| Crystal | Symmetry | Case | Functional | Remark | Result | lab value |
|---|---|---|---|---|---|---|
| rock-salt NaF | Fm3̄m | - | PBE | - | calculated minimum direct band gap 6.086 eV | band gap = 11.5 eV |
| trigonal Ni₄PdCo₅ | P3m1 | - | r2SCAN+rVV10 | - | density of states within about 0.2 eV of the Fermi energy 0.891 states/eV per atom; spin polarisation near the Fermi level -68.90 %; maximum site-projected spin moment 1.976 Bohr magnetons | - |
| hexagonal-diamond Ge | P63/mmc | - | PET-OMAD-S (machine-learned potential) | - | bulk elastic modulus 60 GPa | Ge (diamond, Fd-3m): bulk modulus = 75 GPa (300 K) |
| CuPt-ordered In₂AsSb | - | (112̄0)-plane biaxial strain: +1.6%, cell clamped out of plane | LDA | doubtful | density of states within about 0.2 eV of the Fermi energy 0.034 states/eV per atom | - |
| cubic Fe | I4̄3m | - | MEAM (force field) | - | cell volume per atom 12 Å3/atom | Fe (Im-3m): volume = 11.64 Å³/atom (10 K, diffraction) |
| PtCu3Al4 | P4/mmm | -1.5% biaxial strain in the (001) plane | PBEsol | doubtful | E_strained − E_unstrained 1.050 meV per atom | - |
| monoclinic LuY₂LaO₆ | Cm | -0.75% isotropic strain within the (100) plane | PBE | - | calculated band-gap energy 3.6 eV | - |
| NiPS3 | C2/m | -1% uniaxial strain along [100] | PBE+D3(BJ) | - | maximum site-projected spin moment 1.074 Bohr magnetons; E_strained − E_unstrained 0.840 meV per atom; σ (uniaxial, tension positive) -1.424 GPa | unstrained NiPS3 (monoclinic layered honeycomb, C2/m): ordered moment = 1.05 μB (for Ni, quoted from earlier experiment) |
| tetragonal Al₂GaTiSb₄ | P4̄m2 | - | PET-OMat-S (machine-learned potential) | - | G_VRH 15.72 GPa; polycrystalline Young's modulus (Hill) 42.46 GPa; C11 75.10 GPa; C12 23.06 GPa; C13 40.58 GPa; C33 70.00 GPa | - |
| vacancy-ordered double perovskite Cs2GeCl6 | Fm-3m | - | PBEsol | - | calculated band-gap energy 2.1 eV | - |
| monoclinic Sn₂NbHfS₈ | Cm | +0.5% isotropic strain within the (100) plane | PBE+D3(BJ) | - | cell volume per atom 22 Å3/atom | - |
| GaTe | - | 2D sheet, uniaxially strained in-plane by +1%, normal to a shortest lattice vector | HSE06 | - | calculated band-gap energy 2.2 eV | - |
| rutile HfO₂ | - | - | PBE | - | conduction-band effective mass 0.75 m₀ | - |
| Mg4SSeTe2 | Imm2 | - | GLLB-SC | - | directional harmonic mean hole mass ⟨1/mh*⟩⁻¹ 0.595 m₀ | - |
| Ta5Ti2Ru7 | P4/mmm | +1.5% biaxial strain in the (001) plane, other dimensions held | PBEsol | - | average nearest-neighbor distance ⟨dNN⟩ 2.699 Å; shortest bond length from Ta to its first coordination sphere 2.678 Å; longest Ta–neighbour distance in the first coordination sphere 3.385 Å | - |
| P-AuBr | - | +0.8% isotropic strain within the (001) plane | SevenNet-0+D3(BJ) (machine-learned potential) | - | cell volume per atom 27 Å3/atom | unstrained AuBr (P42/ncm): volume = 28.02 Å³/atom (diffraction) |